Calculated properties

hexagonal LaPdTe (space group P63/mmc, hexagonal) / GGA-PBE / average volume per atom: 26 Å³/atom
trigonal SnTe2S6 (space group P-3, trigonal) / the RPA on formation and cohesion (on PBEsol's orbitals) (remark: from white Sn) / formation energy from exact exchange plus RPA correlation (EXX+RPA): -0.14 eV/atom
cubic CaSeO3 (space group P213, cubic) / GGA-PBE / average volume per atom: 15 Å³/atom
NbMo2N2 (space group P63/mmc), no spin / r²SCAN / formation energy: -0.7 eV/atom
K2ThF6 (space group P-62m) / HSE / calculated smallest direct gap: 9.05 eV
rhombohedral Nb2V3Ir (space group R-3m, rhombohedral) / r²SCAN / theoretical density: 9.65 g/cm³ / energy relative to competing phases: 13 meV atom⁻¹ / cohesive energy of the solid: 6.03 eV/atom / DOS at EF: 1.07 per eV per atom
orthorhombic Mg3Cd3Mn2Te8 (space group Pmn21, orthorhombic) / r²SCAN+rVV10 / maximum on-site magnetic moment: 4.40 Bohr magnetons / magnetisation μ0M: 0.00 T / FM stabilisation energy against the most favourable competing order: -5 meV per magnetic atom
K2S (space group P63/mmc) / HSEsol / calculated VBM–CBM gap: 3.2 eV
cubic PuIr2 (space group Fd-3m, cubic) / r²SCAN / theoretical density: 19.31 g/cm³ / energy relative to competing phases: -116 meV atom⁻¹ / cohesive energy of the solid: 6.53 eV/atom / DOS at EF: 1.21 per eV per atom
tetragonal CuAu2O4 (space group P4/m, tetragonal) / r²SCAN / formation energy: -0.3 eV/atom
CaSi2CN2 (space group Cc) / r²SCAN / G: 80 GPa / modulus of elasticity: 209 GPa
Co4C (space group Pm-3m) / r²SCAN / theoretical density: 8.07 g/cm³ / cohesive energy of the solid: 5.02 eV/atom
tetragonal Ta4SiH5 (space group P4/nmm, tetragonal) / r²SCAN / average volume per atom: 10 Å³/atom
trigonal IrTeI (space group P3m1, trigonal) / r²SCAN+rVV10 / average volume per atom: 28 Å³/atom
HoAu4 (space group P21/m) / GGA-PBE / formation energy: -0.6 eV/atom
trigonal NaLiMgO2 (space group P3m1, trigonal) / r²SCAN / formation energy: -2.2 eV/atom
orthorhombic Ga2SeS2 (space group Imm2, orthorhombic), gap: HSE06, wavelength: 589, thickness: 500 / an independent-particle absorption spectrum (r²SCAN+rVV10, shifted to HSE06's gap) / calculated energy of the absorption threshold above the fundamental gap: 0.54 eV / index of refraction at 589 nm: 2.62 / birefringence (λ = 589 nm): 0.089
tetragonal Cr2VO6 (space group P42/mnm, tetragonal) / r²SCAN / theoretical density: 4.84 g/cm³ / cohesive energy of the solid: 5.55 eV/atom / DOS at EF: 0.156 per eV per atom
tetragonal FeAsO4 (space group I-4, tetragonal) / r²SCAN+U / maximum on-site magnetic moment: 3.84 Bohr magnetons / magnetisation μ0M: 0.00 T / FM stabilisation energy against the most favourable competing order: -10.5 meV per magnetic atom [expt.: FeAsO4 (P21/c): ordered moment 4.01 μB (for Fe, 4.2 K, time-of-flight neutron powder diffraction)]
rhombohedral Dy2SiTe (space group R-3m, rhombohedral) / r²SCAN / formation energy: -1.3 eV/atom
tetragonal K2NiO2 (space group I4/mmm, tetragonal) / GGA-PBE / theoretical density: 2.71 g/cm³ / energy relative to competing phases: -32 meV atom⁻¹ / cohesive energy of the solid: 3.72 eV/atom
MnPa2O6 (space group C2/c) / PBE+U / formation energy: -3.6 eV/atom
NbRhGe (space group F-43m) / r²SCAN / net magnetic moment μ: 0.0 μB/atom
trigonal BaCaP2O6 (space group P312, trigonal) / r²SCAN+rVV10 / calculated VBM–CBM gap: 5.0 eV
tetragonal Ba3LaCu3O8 (space group I4mm, tetragonal) / r²SCAN / average volume per atom: 15 Å³/atom
RbFeMo2O8 (space group P-3m1) / r²SCAN / average volume per atom: 17 Å³/atom
tetragonal Cu4MnTe4 (space group I-42m, tetragonal) / r²SCAN / average volume per atom: 23 Å³/atom
orthorhombic Gd2Pd5Se2S6 (space group C222, orthorhombic) / r²SCAN / average volume per atom: 20 Å³/atom
hexagonal NaZn4Sb3 (space group P63/mmc, hexagonal) / r²SCAN+rVV10 / average volume per atom: 24 Å³/atom [expt.: volume 24.94 Å³/atom (295 K, diffraction)]
BiI3-type FeCl3 / r²SCAN+U+rVV10 / net magnetic moment μ: 0.0 μB/atom
Pt2PI (space group P-4m2) / rev-vdW-DF2 / average volume per atom: 22 Å³/atom
CuSeO3 (space group P4/nmm) / r²SCAN+rVV10 / theoretical density: 4.41 g/cm³ / cohesive energy of the solid: 3.46 eV/atom / DOS at EF: 0.221 per eV per atom